DFT results

[mBJ] alpha-BiFeO3: highest spin moment of any atom = 4.003 μB; vs experiment: ordered moment = 3.9 μB (for Fe, give or take 0.2, including the spin that spreads onto neighbouring oxygen, at 5 K, by inelastic neutron scattering, on a single crystal)
[PBE0] Ba2GdSbO6 [Fm-3m]: highest spin moment of any atom = 6.831 μB
[r2SCAN+rVV10] monoclinic NiPSe3 [#12] (remark: not the ground state): highest spin moment of any atom = 1.363 μB
[mBEEF] orthorhombic TiVSn2O8 [#71]: highest spin moment of any atom = 1.072 μB